Computed values

compound, symmetry, case, measured, theory, result
InSbSeTe2, P21/m, -, -, LDA, atomic volume 29 A^3/atom
TiCo, Pm-3m, -, -, r2SCAN, electronic density of states near the Fermi level (within about 0.2 eV) 0.611 states/eV per atom; spin polarization ratio near the Fermi energy 64.90 %; maximum atom-resolved spin moment 1.272 μ_B
Ni₃CoSi₈, I4/mmm, -, -, r2SCAN, E_f -0.4 eV per atom
NiCo₂Cu₃, P4/mmm, -, -, EAM (force field), elastic stiffness constant C44 98.51 GPa
NbTa₃O₁₀, Pm, at 5 GPa, -, PBEsol, electron band mass 0.57 m₀
Zr₃HfO₈, P-4m2, (001) plane strained biaxially by +3%, -, PBE, energy difference ΔE with respect to the unstrained lattice 32.01 meV/atom; average of the two in-plane principal stresses (tension taken as positive) 14.59 GPa
CsAgF3 perovskite, I4/mcm, -, -, LDA, calculated VBM–CBM gap 0.0 eV
Ta2W, Fmmm, -, -, PBEsol, electronic density of states near the Fermi level (within about 0.2 eV) 0.911 states/eV per atom; mean Fermi speed 5.687 10⁵ m/s
Ge₉Si, R3m, (0001) plane strained biaxially by -1.2%, -, PET-OMAD-S (machine-learned potential), energy difference ΔE with respect to the unstrained lattice 3.202 meV/atom; average of the two in-plane principal stresses (tension taken as positive) -1.925 GPa
NbZrHfN₃, P-3m1, uniaxial strain ∥ [11-20]: -2%, -, PET-OMAD-S (machine-learned potential), atomic volume 11 A^3/atom
InTe (indium monotelluride), R3m, -, InTe (Fm-3m): volume = 29.22 Å³/atom (diffraction), LDA, atomic volume 33 A^3/atom
Co9Cu5, P3m1, -, -, PET-OMat-S (machine-learned potential), E_f 0.1 eV per atom
wurtzite copper(I) chloride, -, -, volume = 21.25 Å³/atom (diffraction), PBE, atomic volume 20 A^3/atom
CuPt-ordered Ga₂AsSb, -, uniaxial strain ∥ [0001]: -3%, -, r2SCAN, mean transverse normal strain 0.629 %
CO₂ (carbon dioxide), Ima2, (010) plane strained biaxially by +1%, "unstrained CO2 (Pa-3): volume = 14.82 Å³/atom (150 K, diffraction)", MACE-MPA-0 (machine-learned potential), atomic volume 10 A^3/atom
half-Heusler PtMgSb, -, -, -, PBE, E_f -0.7 eV per atom
Sb₂SSeI₂, Pmn2₁, (001) plane strained biaxially by -2%, -, PBE+D3(BJ), hole effective mass m_h* harmonically averaged over directions 1.020 m₀; energy difference ΔE with respect to the unstrained lattice 3.631 meV/atom; average of the two in-plane principal stresses (tension taken as positive) -0.977 GPa
Pb2ZrTiO6, Amm2, -, -, r2SCAN, calculated E_g (direct) 2.651 eV
Co₆DyGe₆, P6/mmm, -, -, PBE, E_f -0.3 eV per atom
HfWO5, Pmn21, -1% biaxial strain in the (010) plane, -, PET-OMat-S (machine-learned potential), energy difference ΔE with respect to the unstrained lattice 3.348 meV/atom; average of the two in-plane principal stresses (tension taken as positive) -3.778 GPa
Sr2MgWO6, I4/m, -1% biaxial strain in the (001) plane, "unstrained Sr2MgWO6 (I4/m): a = 5.588, c = 7.945 Å (295 K, powder diffraction)", PBE, unit-cell edge length a 5.571 angstrom; c-axis lattice parameter 8.117 angstrom; calculated density 6.321 g/cm^3; mean NN distance 2.084 angstrom; shortest O nearest-neighbour distance 1.931 angstrom; largest O–ligand distance in the first coordination shell 2.110 angstrom
cubic diamond (carbon), -, at 3 GPa, "C (Fd-3m) at ambient pressure: volume = 5.67 Å³/atom (293 K, diffraction)", GFN1-xTB (tight binding), atomic volume 6 A^3/atom
ScAgSe₂, P4/mmm, -, -, PET-OMat-S (machine-learned potential), incompressibility 75 GPa
Ta₂LiNaO₄, P-3m1, -, -, PET-MAD-S 1.6 (machine-learned potential), lowest Γ-point phonon frequency excluding acoustic modes (imaginary reported as negative) 56.00 1/cm